First-principles data

crystal, space group, method, remark, cell volume per atom [A^3/atom], experiment
In3NAs2, P3m1, DFT-PBEsol, -, 23.5, -
NiFe3Ti8, P422, PET-OMat-S (machine-learned potential), -, 15.0, -
Mg2Cd3Te5, R3m, DFT-PBEsol, -, 33.8, -
GaIn3Se2S2, R3m, PET-OMat-S+D3(BJ) (machine-learned potential), -, 26.4, -
osbornite (TiN), -, PET-OMAD-S (machine-learned potential), -, 9.3, volume 9.51 Å³/atom (diffraction)
Ni6GeSi2, P-6, rSCAN, doubtful: it relaxed to a cell whose proportions differ from the given one's by over 8%, 11.2, -
PdInAu, R-3m, DFT-PBEsol, -, 18.7, -
ZnAg2SiSSe3, Cm, r²SCAN+D3(BJ), -, 22.8, -